Computed values

Measurements on NbN (fcc, Fm-3m) at ambient pressure find a density of 8.4 g/cm³ (298 K). Measurements on NbN (ε (NbN I), hexagonal, P63/mmc) at ambient pressure find a = 2.952, c = 11.25 Å (X-ray powder diffraction).
Task: estimate the DFT (r2SCAN) result for hexagonal epsilon-NbN (at 3 GPa).
Answer: length of lattice vector a 2.970 Å, lattice constant c 11.23 Å, crystal density 8.282 g/cc, average nearest-neighbour interatomic distance 2.207 Å, shortest N nearest-neighbour distance 2.198 Å and longest N bond length in the first coordination shell 2.234 Å

Q: What does r2SCAN+rVV10 give for TiHf2Se3Te3 (Cm, No. 8)?
A: The length of lattice vector a is 14.68 Å, the cell parameter along the b axis is 3.781 Å, the lattice constant c is 9.222 Å, the crystal density is 6.963 g/cc, the average nearest-neighbour interatomic distance is 2.685 Å and the lattice angle β of the conventional cell is 107.3 deg.

Task: estimate the hybrid DFT (HSE06) result for CsCdCoH6 (P312) (at 6 GPa).
Answer: length of lattice vector a 4.617 Å, lattice constant c 5.874 Å, crystal density 4.751 g/cc, average nearest-neighbour interatomic distance 1.696 Å, shortest H nearest-neighbour distance 1.518 Å and longest H bond length in the first coordination shell 1.518 Å

Task: estimate the DFT (r2SCAN) result for HfZr5GaSb2 (Amm2).
Answer: length of lattice vector a 3.926 Å, cell parameter along the b axis 13.19 Å, lattice constant c 7.603 Å, crystal density 7.998 g/cc, average nearest-neighbour interatomic distance 2.862 Å and shortest Hf nearest-neighbour distance 2.690 Å

Task: estimate the DFT (PBEsol) result for GaHg2PtGd4 (Pmmm, No. 47) (uniaxial strain ε = -1.5% along [010]).
Answer: length of lattice vector a 3.619 Å, cell parameter along the b axis 6.968 Å, lattice constant c 7.405 Å, crystal density 11.52 g/cc, average nearest-neighbour interatomic distance 3.071 Å and shortest Gd nearest-neighbour distance 3.019 Å

Q: What does DFT (r2SCAN) give for Sc2C (P-3m1, No. 164) ((0001)-plane biaxial strain: -0.75%)?
A: The length of lattice vector a is 3.298 Å, the lattice constant c is 5.669 Å, the crystal density is 3.170 g/cc, the average nearest-neighbour interatomic distance is 2.270 Å, the shortest Sc nearest-neighbour distance is 2.270 Å and the longest Sc bond length in the first coordination shell is 2.270 Å.

In experiments on unstrained Mn2UGe2 (ThCr2Si2 type, I4/mmm), a = 3.993, c = 10.809 Å.
Task: estimate the DFT (PBEsol) result for Mn2UGe2 (I4/mmm, No. 139) ((001)-plane biaxial strain: +3.6%).
Answer: length of lattice vector a 3.996 Å, lattice constant c 10.21 Å, crystal density 10.05 g/cc, average nearest-neighbour interatomic distance 2.534 Å, shortest Mn nearest-neighbour distance 2.397 Å and longest Mn bond length in the first coordination shell 2.397 Å

Q: What does r2SCAN+D3(BJ) give for Hf3Se4Te2 (C2/m) (at 0.5 GPa)?
A: The length of lattice vector a is 14.54 Å, the cell parameter along the b axis is 3.812 Å, the lattice constant c is 9.075 Å, the crystal density is 7.619 g/cc, the average nearest-neighbour interatomic distance is 2.704 Å and the shortest Te nearest-neighbour distance is 2.869 Å.

Q: What does DFT (PBEsol) give for Sn4Au3 (C2/m, No. 12)?
A: The length of lattice vector a is 7.832 Å, the cell parameter along the b axis is 4.527 Å, the lattice constant c is 9.650 Å, the crystal density is 10.75 g/cc, the average nearest-neighbour interatomic distance is 2.796 Å and the lattice angle β of the conventional cell is 105.8 deg.

Task: estimate the DFT (r2SCAN) result for VZrHf2N4 (Pmmm, No. 47).
Answer: length of lattice vector a 3.194 Å, cell parameter along the b axis 4.486 Å, lattice constant c 6.293 Å, crystal density 10.22 g/cc, average nearest-neighbour interatomic distance 2.219 Å and shortest V nearest-neighbour distance 2.210 Å

Task: estimate the DFT (r2SCAN) result for SnAgSb (P3m1, No. 156) ((0001)-plane biaxial strain: +1%).
Answer: length of lattice vector a 4.230 Å, lattice constant c 4.968 Å, crystal density 7.513 g/cc, average nearest-neighbour interatomic distance 2.928 Å, shortest Sn nearest-neighbour distance 2.960 Å and longest Sn bond length in the first coordination shell 2.982 Å

Task: estimate the DFT (r2SCAN) result for Ta2W9Mo (P-3m1) (+1.6% biaxial strain in the (11-20) plane).
Answer: length of lattice vector a 4.542 Å, lattice constant c 11.26 Å, crystal density 17.71 g/cc, average nearest-neighbour interatomic distance 2.744 Å, shortest Mo nearest-neighbour distance 2.739 Å and longest Mo bond length in the first coordination shell 2.796 Å

Q: What does DFT (r2SCAN) give for FeMg6Ge2 (P-62m) (-3% biaxial strain in the (11-20) plane)?
A: The length of lattice vector a is 7.709 Å, the lattice constant c is 3.057 Å, the crystal density is 3.579 g/cc, the average nearest-neighbour interatomic distance is 2.752 Å, the shortest Mg nearest-neighbour distance is 2.668 Å and the longest Mg bond length in the first coordination shell is 3.159 Å.

Task: estimate the DFT (PBEsol) result for CoRu7W2 (P3m1, No. 156).
Answer: length of lattice vector a 2.706 Å, lattice constant c 21.35 Å, crystal density 13.91 g/cc, average nearest-neighbour interatomic distance 2.613 Å, shortest Ru nearest-neighbour distance 2.538 Å and longest Ru bond length in the first coordination shell 2.733 Å

Task: estimate the DFT (r2SCAN) result for ordered Hf0.5Zr0.5Ga (C2, No. 5) ((100)-plane biaxial strain: -1.5%).
Answer: length of lattice vector a 20.42 Å, cell parameter along the b axis 5.361 Å, lattice constant c 5.361 Å, crystal density 9.262 g/cc, average nearest-neighbour interatomic distance 2.626 Å and shortest Hf nearest-neighbour distance 2.763 Å

Experimentally, Cu2UP2O10 (C2/m) has a = 14.04, b = 5.76, c = 5.028 Å (on the paper's own axes).
Q: What does DFT (PBEsol) give for Cu2UP2O10 (C2/m, No. 12) ((010)-plane biaxial strain: +2%)?
A: The length of lattice vector a is 14.41 Å, the cell parameter along the b axis is 5.690 Å, the lattice constant c is 5.140 Å, the crystal density is 4.848 g/cc, the average nearest-neighbour interatomic distance is 1.654 Å and the shortest O nearest-neighbour distance is 1.521 Å.

Q: What does DFT (r2SCAN) give for BaSr2Ca3 (P4/mmm)?
A: The length of lattice vector a is 4.757 Å, the lattice constant c is 13.56 Å, the crystal density is 2.342 g/cc, the average nearest-neighbour interatomic distance is 4.029 Å, the shortest Sr nearest-neighbour distance is 4.005 Å and the longest Sr bond length in the first coordination shell is 4.757 Å.

Q: What does DFT (r2SCAN) give for InNi2 (Pnma, No. 62) (uniaxial strain ε = +1% along [001])?
A: The length of lattice vector a is 5.305 Å, the cell parameter along the b axis is 3.900 Å, the lattice constant c is 7.874 Å, the crystal density is 9.468 g/cc, the average nearest-neighbour interatomic distance is 2.564 Å and the shortest In nearest-neighbour distance is 2.548 Å.

Q: What does DFT (PBEsol) give for Al3CoMn2 (P4/mmm, No. 123) ((001)-plane biaxial strain: +3%)?
A: The length of lattice vector a is 2.850 Å, the lattice constant c is 8.981 Å, the crystal density is 5.685 g/cc, the average nearest-neighbour interatomic distance is 2.494 Å, the shortest Mn nearest-neighbour distance is 2.538 Å and the longest Mn bond length in the first coordination shell is 2.850 Å.

Q: What does hybrid DFT (HSE06) give for Cd6S2SeTe3 (P3m1, No. 156) (uniaxial strain ε = -1% along [0001])?
A: The length of lattice vector a is 4.443 Å, the lattice constant c is 21.57 Å, the crystal density is 5.407 g/cc, the average nearest-neighbour interatomic distance is 2.649 Å, the shortest Se nearest-neighbour distance is 2.651 Å and the longest Se bond length in the first coordination shell is 2.687 Å.

Task: estimate the rev-vdW-DF2 result for Ge2Sb2Se5 (P-3m1, No. 164) (uniaxial strain ε = -1% along [1-100]).
Answer: length of lattice vector a 3.982 Å, lattice constant c 32.81 Å, crystal density 5.738 g/cc, average nearest-neighbour interatomic distance 2.765 Å, shortest Ge nearest-neighbour distance 2.633 Å and longest Ge bond length in the first coordination shell 2.826 Å

Q: What does DFT (PBEsol) give for Pd2Co (Immm, No. 71) ((001)-plane biaxial strain: +2.25%)?
A: The length of lattice vector a is 2.740 Å, the cell parameter along the b axis is 3.785 Å, the lattice constant c is 7.931 Å, the crystal density is 10.97 g/cc, the average nearest-neighbour interatomic distance is 2.621 Å and the shortest Co nearest-neighbour distance is 2.666 Å.

Q: What does DFT (r2SCAN) give for Sc3GeN (Pm-3m, No. 221) (at 12 GPa)?
A: The length of lattice vector a is 4.229 Å, the crystal density is 4.864 g/cc and the average nearest-neighbour interatomic distance is 2.290 Å.

Task: estimate the DFT (r2SCAN) result for Ir2ZrSi (Cmcm, No. 63).
Answer: length of lattice vector a 3.728 Å, cell parameter along the b axis 9.657 Å, lattice constant c 6.913 Å, crystal density 13.45 g/cc, average nearest-neighbour interatomic distance 2.511 Å and shortest Zr nearest-neighbour distance 2.731 Å

Task: estimate the DFT (r2SCAN) result for Cu4PtCo3 (P2/m, No. 10) ((001)-plane biaxial strain: +0.8%).
Answer: length of lattice vector a 5.325 Å, cell parameter along the b axis 2.642 Å, lattice constant c 6.829 Å, crystal density 10.82 g/cc, average nearest-neighbour interatomic distance 2.487 Å and shortest Pt nearest-neighbour distance 2.577 Å

In the lab, PtHfGe (Pnma) shows a = 6.604, b = 3.952, c = 7.63 Å (X-ray diffraction, on the paper's own axes).
Task: estimate the DFT (r2SCAN) result for PtHfGe (Pnma, No. 62).
Answer: length of lattice vector a 6.636 Å, cell parameter along the b axis 3.962 Å, lattice constant c 7.663 Å, crystal density 14.71 g/cc, average nearest-neighbour interatomic distance 2.590 Å and shortest Hf nearest-neighbour distance 2.754 Å

Q: What does DFT (r2SCAN) give for Cu3Ni12Co (P4/mmm, No. 123)?
A: The length of lattice vector a is 3.495 Å, the lattice constant c is 13.96 Å, the crystal density is 9.289 g/cc and the average nearest-neighbour interatomic distance is 2.462 Å.

Task: estimate the DFT (r2SCAN) result for AlNiHf (P-62m, No. 189).
Answer: length of lattice vector a 6.835 Å, lattice constant c 3.417 Å, crystal density 9.521 g/cc, average nearest-neighbour interatomic distance 2.548 Å, shortest Hf nearest-neighbour distance 2.683 Å and longest Hf bond length in the first coordination shell 2.979 Å

Task: estimate the DFT (PBEsol) result for Mn6N (P-31m, No. 162).
Answer: length of lattice vector a 4.403 Å, lattice constant c 4.052 Å, crystal density 8.388 g/cc and average nearest-neighbour interatomic distance 1.849 Å

Task: estimate the DFT (r2SCAN) result for W2MoCrN4 (P-6m2).
Answer: length of lattice vector a 2.803 Å, lattice constant c 11.24 Å, crystal density 12.41 g/cc and average nearest-neighbour interatomic distance 2.117 Å

Q: What does DFT (PBEsol) give for Fe3Mg2Ge (R-3m, No. 166)?
A: The length of lattice vector a is 4.936 Å, the lattice constant c is 11.81 Å, the crystal density is 5.773 g/cc and the average nearest-neighbour interatomic distance is 2.574 Å.

Q: What does DFT (r2SCAN) give for Al2GaCo (Cmcm, No. 63) ((010)-plane biaxial strain: -2%)?
A: The length of lattice vector a is 2.968 Å, the cell parameter along the b axis is 9.308 Å, the lattice constant c is 7.790 Å, the crystal density is 5.636 g/cc, the average nearest-neighbour interatomic distance is 2.426 Å and the shortest Al nearest-neighbour distance is 2.406 Å.